Simulation summary

Crystal  Space group  System  Functional  Remark  Result  experiment
NiAs-type CrTe  P63/mmc  (11-20) surface, 6.1 Å film  DFT-PBEsol  -  surface energy σ 0.72 J m-2  -
AlB2-type vanadium diboride  -  P_B, 1 of 16 replaced  DFT-PBE  -  average DOS within approximately ±0.4 eV of the Fermi level 0.450 states/eV per atom  -
NaLiNb2O6  R3  Ta substituting for Nb (site 2 of 2), 1 in 8  HSE06@PBE  -  calculated width of the largest electronic gap close to EF 5.125 eV; calculated energy of the lowest unoccupied state relative to the highest occupied state 5.125 eV  -
orthorhombic AlBa2Sb  Amm2  (010)-oriented surface, film 10.5 angstroms in thickness  PBE+D3  doubtful: it includes the strain energy of another functional's geometry  surface energy σ 0.72 J m-2  -
ZrTiO4  I-4m2  -  SevenNet-l3i5+D3(BJ) (machine-learned potential)  -  ΔHf -3.17 eV atom⁻¹  ZrTiO4 (Pbcn): formation enthalpy = -3.4964 eV/atom (298 K)
BiSb3Se2Te4  Pm  -  PBE+D3(BJ)  -  lattice parameter along the a axis 7.297 angstrom; lattice parameter b 4.208 angstrom; c lattice constant 10.10 angstrom; mass density 6.859 g/cc; average nearest-neighbor distance 2.981 angstrom; β (conventional cell) 103.9 deg  -
beta-Sn3N4  P63/m  (0001) surface, 5.2 Å film  DFT-PBEsol  -  CBM depth below vacuum 5.61 eV  -
NiCoSi4  -  (100) thin film, around 8 Å thick, {110} surface in the parent cubic setting  DFT-PBEsol  -  work function Φ 5.03 eV  -
hexagonal Y2O2S  P-3m1  (11-20) surface, 7.5 Å film  HSE06@PBE  -  calculated lowest direct band-gap energy E_dir 3.860 eV  -
chalcopyrite zinc germanium phosphide  -  (110)-oriented surface, film 3.8 angstroms in thickness  DFT (LDA)  -  calculated energy band gap 1.28 eV  bulk ZnGeP2 (I-42d): band gap = 2.0 eV (single crystal, absorption edge and electroreflectance)
rhombohedral Al5P3N2  R3m  (11-20)-oriented surface, film 3.6 angstroms in thickness  DFT-PBEsol  -  CBM depth below vacuum 3.53 eV  -
NaHg2  P6/mmm  (10-10) surface, 13.5 Å film  DFT-PBE  -  average nearest-neighbor distance 3.150 angstrom; z_max − z_min of the slab's atomic positions 12.44 angstrom; shortest interatomic distance 3.009 angstrom  -
tausonite (strontium titanate)  -  Fe_Ti, 1 of 8 replaced  PBE+U  doubtful  calculated width of the largest electronic gap close to EF 1.013 eV  undoped SrTiO3 (Pm-3m): band gap = 3.2 eV (bulk)
rhombohedral HgCdSTe  R3m  (11-20)-oriented surface, film 8.7 angstroms in thickness  DFT (LDA)  -  CBM depth below vacuum 4.53 eV  -
alpha-germanium monosulfide  -  two-dimensional crystal, number of layers: 3  LDA+SOC  -  E_vac − E_VBM 5.13 eV  GeS (orthorhombic layered, Pnma): ionisation energy = 5.74 eV (XPS)
monoclinic PbSnBa4O8  P2/m  -  MACE-MPA-0 (machine-learned potential)  -  bulk elastic modulus 79 GPa  -
wurtzite aluminum antimonide  -  (11-20)-oriented surface, film 13.0 angstroms in thickness  HSE06@PBE  -  E_vac − E_VBM 5.20 eV  AlSb (F-43m): ionisation energy = 5.2 eV
orthorhombic ordered Ge0.25Si0.75  Pmn21  (010)-oriented surface, 7.8 Å thick hydrogen-passivated film  DFT-PBEsol  -  CBM depth below vacuum 3.63 eV  -
trigonal SnSi2Ge3  P3m1  As_Ge (next to 1 Si and 3 Sn), 1 of 12 replaced  DFT-PBE  -  substitution energy 0.12 eV  -
triclinic Ga2In4As3P3  P1  -  DFT-r2SCAN  -  conduction-band effective mass 0.05 mₑ  -
TiVSi4  P2/c  -  r2SCAN+rVV10  -  average DOS within approximately ±0.4 eV of the Fermi level 0.358 states/eV per atom  -
cubic NiMoSi  F-43m  (110)-oriented surface, film 9.9 angstroms in thickness  AM05  doubtful: it includes the strain energy of another functional's geometry  surface energy σ 2.13 J m-2  -
In5Ga2P7  Cm  -  DFT-PBEsol  -  lattice parameter along the a axis 7.047 angstrom; lattice parameter b 28.47 angstrom; c lattice constant 4.062 angstrom  -
CuPt-ordered InAlP2  R3m  (11-20) surface, 6.1 Å film  optB88-vdW  -  E_vac − E_VBM 5.64 eV  -